Simulation summary

According to PBE, cubic RuNi<sub>2</sub>Si (Fm-3m) (constrained to the RuNi<sub>2</sub>Ge lattice) has a density of states within about 0.2 eV of the Fermi level of 1.295 states/eV per atom, a mean Fermi velocity of 1.667 10⁵ m/s and a largest spin moment on one atom of 0.000 μB.

According to PET-OMat-S (machine-learned potential), trigonal In<sub>3</sub>Ga<sub>2</sub>AlP<sub>6</sub> (P3m1) has a shear modulus (Hill average) of 37.38 GPa, a Young's modulus (Hill average) of 94.48 GPa, an elastic constant C11 of 118.0 GPa, an elastic constant C12 of 45.09 GPa, an elastic constant C13 of 32.78 GPa and an elastic constant C33 of 143.2 GPa.

At the Tersoff (force field) level, wurtzite SiGe (P6<sub>3</sub>mc) (-2.4% [11-20] uniaxial strain) shows a volume of 21.0 Å³ per atom.

At the PBE level, rhombohedral Li<sub>2</sub>VNbO<sub>6</sub> (R-3) shows a theoretical band gap of 1.33 eV.

At the PBEsol level, Mn2NCl (P3m1) (spins alternating (11-20) planes) shows a net magnetic moment of 0.00 μB per atom.

According to r2SCAN, monoclinic ZrHf<sub>3</sub>Si<sub>2</sub>Ge<sub>2</sub> (Pm) has a density of states within about 0.2 eV of the Fermi level of 0.252 states/eV per atom.

At the HSEsol level, rhombohedral In<sub>5</sub>P<sub>2</sub>As<sub>3</sub> (R3m) shows a theoretical smallest direct gap of 0.630 eV. As measured, In5P2As3 (alloy, F-43m) has a band gap of 0.79 eV (film, 77 K, photoluminescence).

At the GFN1-xTB (tight binding) level, hexagonal boron nitride (-2.4% [11-20] uniaxial strain, lateral dimensions fixed) shows a mean electron effective mass of 0.70 electron masses.

According to PBE, monoclinic Co<sub>2</sub>GeSi (P2<sub>1</sub>) (-1.5% [001] uniaxial strain) has a density of states within about 0.4 eV of the Fermi level of 0.441 states/eV per atom, an energy relative to the unstrained cell of 1.995 meV/atom and a uniaxial stress, positive in tension of -3.683 GPa.

At the PET-OMAD-S+D3(BJ) (machine-learned potential) level, clinocervantite (antimony tetroxide) shows a volume of 12.4 Å³ per atom. In the lab, SbO2 (C2/c) shows a volume of 12.66 Å³/atom (diffraction).

According to PBE, tetragonal ScBiO<sub>2</sub>Te (I4mm) has a lowest optical phonon at the zone centre (negative if imaginary) of 39.29 cm⁻¹, a mean electronic relative permittivity of 13.27 and a long-wavelength refractive index (mean over directions) of 3.643.

According to PBEsol, tetragonal Sn<sub>2</sub>CGe (P-4m2) (under 2 GPa pressure) has a volume of 21.1 Å³ per atom.

According to r2SCAN, monoclinic Sc<sub>4</sub>YInN<sub>6</sub> (Pm) has a volume of 12.1 Å³ per atom.

According to PBEsol, cubic Be<sub>2</sub>NiCo (Fm-3m) (remark: without LO-TO splitting) has a highest zone-center phonon frequency of 528 cm⁻¹.

At the PBE0 level, monoclinic HfSiO<sub>4</sub> (hafnium silicate) (C2) shows a theoretical band gap of 6.92 eV. As measured, HfSiO4 (amorphous) has a band gap of 6.0 eV.

At the LDA level, rhombohedral bismuth selenide (R-3m) (remark: doubtful: the gap is so narrow that the bands may be crossed or inverted) shows a theoretical band gap of 0.02 eV. When Bi2Se3 (R-3m) is measured, the band gap is 0.3 eV (quintuple-layer structure, ARPES).